We ran hybrid DFT (HSE06) on InGaO3 in P6_1 and found that its calculated smallest direct gap is 3.623 eV. In experiments on InGaO3 (β-Ga2O3 type, C2/m), the band gap is 3.3 eV (approximate).
We ran HSE06@PBE on KNaTa2O6 in Amm2 (at 5 gigapascals) and found that its calculated smallest direct gap is 4.262 eV.
When PbZn3Te4 in R3m is calculated with HSEsol, the calculated smallest direct gap is 1.795 eV.
We ran DSH on MgCdSSe in R3m and found that its calculated smallest direct gap is 2.831 eV.
We ran r2SCAN+D4 on Yb4P2O in I4/mmm (remark: 4f levels left out) and found that its calculated smallest direct gap is 1.509 eV.
We ran hybrid DFT (HSE06) on CuAgTlAlS4 in I-4 and found that its calculated smallest direct gap is 1.306 eV and its hole mass (harmonic mean over directions) is 0.538 m_e.
We ran rev-vdW-DF2 on ScGeSbSe4 in R3m ((0001) plane strained biaxially by +1.6%, remaining dimensions unchanged) and found that its calculated smallest direct gap is 0.235 eV.
We ran LC-ωPBE on NiAs-type magnesium telluride in P6_3/mmc and found that its calculated smallest direct gap is 7.324 eV. As measured, MgTe (F-43m) has a band gap of 3.6 eV.
We ran hybrid DFT (HSE06) on NaP3O8 in C2/m and found that its calculated smallest direct gap is 6.985 eV.
When chalcopyrite CuBSe2 in I-42d is calculated with DD-r2SCANH, the calculated smallest direct gap is 2.404 eV and the median energy of the optical transitions is 5.874 eV.
We ran DFT (r2SCAN) on LuInAl2O6 in P4/mmm (keeping the LuBiAl2O6 lattice) (remark: doubtful: the gap is so narrow that the bands may be crossed or inverted) and found that its calculated smallest direct gap is 0.164 eV.
We ran hybrid DFT (HSE06) on HgCr2O4 (mercury chromite) in I4_1/amd ((100) plane strained biaxially by -2%) and found that its calculated smallest direct gap is 3.197 eV, its largest spin moment on one atom is 2.464 μB, its energy relative to the unstrained cell is 7.932 meV/atom and its mean in-plane stress, positive in tension is -5.455 GPa. In the lab, HgCr2O4 (Fd-3m) shows an ordered moment of 1.74 μB (for Cr, assuming a single magnetic phase, at a low temperature, by neutron diffraction, on a polycrystal).
We ran hybrid DFT (HSE06) on Cs2K2HfS4 in C222 and found that its calculated smallest direct gap is 3.553 eV.
We ran hybrid DFT (HSE06) on MgGaSiN3 in Cc and found that its calculated smallest direct gap is 5.071 eV and its median energy of the optical transitions is 10.16 eV.
When MgSiO3 post-perovskite in Cmcm is calculated with PBEsol+D3, the calculated smallest direct gap is 5.035 eV. When MgSiO3 (enstatite, Pbca) is measured, the band gap is 8.8 eV (300 K, normal-incidence specular reflectance).
We ran hybrid DFT (HSE06) on InAl5P3Sb3 in P3m1 and found that its calculated smallest direct gap is 0.292 eV.